compound; symmetry; case; method; remark; result; observed
CsCl-type LuIr; -; -; GGA-PBEsol; doubtful: the k-mesh, or the interpolation on it, may be too coarse; "DOS near EF (about ±0.2 eV) 0.200 states/eV per atom; Fermi-surface average of vF 2.328 10⁵ m/s"; -
B1 scandium nitride; -; at 2 gigapascals; GGA-PBE; -; DOS near EF (about ±0.2 eV) 0.023 states/eV per atom; -
TiNi2Sn; Fm-3m; -; GGA-PBEsol; -; "DOS near EF (about ±0.2 eV) 0.651 states/eV per atom; Fermi-surface average of vF 3.118 10⁵ m/s; Hill-averaged shear modulus GH 41.51 GPa; isotropic Young's modulus in the Voigt–Reuss–Hill (VRH) scheme 115.4 GPa; elastic modulus C11 194.4 GPa; elastic modulus C12 163.8 GPa"; -
NbTaMo2; Cmmm; -; revTPSS; -; "DOS near EF (about ±0.2 eV) 0.661 states/eV per atom; Fermi-surface average of vF 6.300 10⁵ m/s"; -
Ti4Mo2CN; P-3m1; -; LDA; -; DOS near EF (about ±0.2 eV) 0.886 states/eV per atom; -
Ta2WCN2; P3m1; -; r²SCAN; -; "DOS near EF (about ±0.2 eV) 0.077 states/eV per atom; Hill-averaged shear modulus GH 259.3 GPa; isotropic Young's modulus in the Voigt–Reuss–Hill (VRH) scheme 630.0 GPa; elastic modulus C11 680.2 GPa; elastic modulus C12 228.8 GPa; elastic modulus C13 156.0 GPa"; -
NaCl-type hafnium carbide; -; under uniaxial strain of +3% in the [001] direction; r²SCAN; -; "DOS near EF (about ±0.2 eV) 0.122 states/eV per atom; ħω_p (directional average) 3.642 eV; in-plane Drude plasma frequency 3.657 eV; c-axis unscreened plasma energy 3.611 eV; ρ0λ averaged over transport directions 28.64 10⁻¹⁶ Ω m²; basal-plane resistivity scaling figure of merit (ρ0λ) 28.51 10⁻¹⁶ Ω m²"; -
β-MgPd3; Pm-3m; lattice parameters set to TiPd3 values; GGA-PBE; -; "DOS near EF (about ±0.2 eV) 0.945 states/eV per atom; Fermi-surface average of vF 3.190 10⁵ m/s"; -
C15 ZrMo2; Fd-3m; at 10 gigapascals; GGA-PBEsol; -; "DOS near EF (about ±0.2 eV) 0.525 states/eV per atom; ħω_p (directional average) 5.358 eV; ρ0λ averaged over transport directions 10.80 10⁻¹⁶ Ω m²"; -
V3S2; R32; on the lattice of Ni3S2; LAK; -; DOS near EF (about ±0.2 eV) 0.921 states/eV per atom; -
NbTiCN; P3m1; -; GGA-PBEsol; -; "DOS near EF (about ±0.2 eV) 0.447 states/eV per atom; Fermi-surface average of vF 3.284 10⁵ m/s; Hill-averaged shear modulus GH 167.2 GPa; isotropic Young's modulus in the Voigt–Reuss–Hill (VRH) scheme 418.5 GPa; elastic modulus C11 499.0 GPa; elastic modulus C12 124.4 GPa"; NbTiCN (alloy, Fm-3m): Young's modulus = 460 GPa (sound velocity)
rock-salt niobium carbide; Fm-3m; -; GGA-PBEsol; -; "DOS near EF (about ±0.2 eV) 0.361 states/eV per atom; Fermi-surface average of vF 8.204 10⁵ m/s; Hill-averaged shear modulus GH 213.7 GPa; isotropic Young's modulus in the Voigt–Reuss–Hill (VRH) scheme 524.9 GPa; elastic modulus C11 718.8 GPa; elastic modulus C12 123.3 GPa"; shear modulus = 188 GPa (B1, 300 K), Young's modulus = 488 GPa (room-temperature experiment of Brown et al. 1966), C11 = 620 GPa (rock salt, single crystal), C12 = 200 GPa (rock salt, single crystal)
body-centered tetragonal indium; -; +1.5% (110) biaxial strain; r²SCAN; -; "DOS near EF (about ±0.2 eV) 0.405 states/eV per atom; Fermi-surface average of vF 16.20 10⁵ m/s; ħω_p (directional average) 10.68 eV; ρ0λ averaged over transport directions 7.377 10⁻¹⁶ Ω m²; mean in-plane stress (negative in compression) -0.011 GPa"; unstrained In (I4/mmm): plasma energy = 10.9 eV (unrestricted Drude plus two-Lorentz fit)
PdTe2 (palladium ditelluride); P-3m1; at 2 gigapascals; revPBE; -; "DOS near EF (about ±0.2 eV) 0.507 states/eV per atom; Fermi-surface average of vF 6.499 10⁵ m/s"; -
L12 HfRh3; -; -2.4% (001) biaxial strain; r²SCAN; -; "DOS near EF (about ±0.2 eV) 0.803 states/eV per atom; Fermi-surface average of vF 4.668 10⁵ m/s; ħω_p (directional average) 6.228 eV; in-plane Drude plasma frequency 6.317 eV; c-axis unscreened plasma energy 6.044 eV; ρ0λ averaged over transport directions 7.280 10⁻¹⁶ Ω m²"; -
tetragonal diplatinum silicide; -; uniaxial strain ∥ [100]: +2.25%, transverse dimensions constant; GGA-PBEsol; -; "DOS near EF (about ±0.2 eV) 0.268 states/eV per atom; Fermi-surface average of vF 9.832 10⁵ m/s; ħω_p (directional average) 7.068 eV; ρ0λ averaged over transport directions 10.94 10⁻¹⁶ Ω m²; energy relative to the unstrained structure 7.791 meV atom⁻¹; applied uniaxial stress (σ > 0 for tension) 6.981 GPa"; -
RuIrCuPt; P4mm; -; GGA-PBE; -; DOS near EF (about ±0.2 eV) 0.741 states/eV per atom; -
Sc2C; P-3m1; -; WC; -; "DOS near EF (about ±0.2 eV) 0.899 states/eV per atom; Fermi-surface average of vF 2.101 10⁵ m/s"; -
NiAs-type SnCu; P63/mmc; at 6 GPa; vdW-DF-cx; -; "DOS near EF (about ±0.2 eV) 0.298 states/eV per atom; Fermi-surface average of vF 11.73 10⁵ m/s"; -
hexagonal close-packed rhenium; -; at 2 gigapascals; LAK; -; "DOS near EF (about ±0.2 eV) 0.760 states/eV per atom; Fermi-surface average of vF 5.696 10⁵ m/s"; -
HfZrTiN3; I4mm; -; GGA-PBEsol; -; "DOS near EF (about ±0.2 eV) 0.342 states/eV per atom; ħω_p (directional average) 7.010 eV; in-plane Drude plasma frequency 8.006 eV; c-axis unscreened plasma energy 4.386 eV; ρ0λ averaged over transport directions 7.979 10⁻¹⁶ Ω m²; basal-plane resistivity scaling figure of merit (ρ0λ) 6.332 10⁻¹⁶ Ω m²"; -
Ga2BAs2Sb; I-4m2; -; GGA-PBEsol; doubtful; DOS near EF (about ±0.2 eV) 0.058 states/eV per atom; -
C15 TaV2; -; +1% (001) biaxial strain; GGA-PBE; -; DOS near EF (about ±0.2 eV) 1.282 states/eV per atom; -
W4Nb; R-3m; -; WC; -; DOS near EF (about ±0.2 eV) 0.393 states/eV per atom; -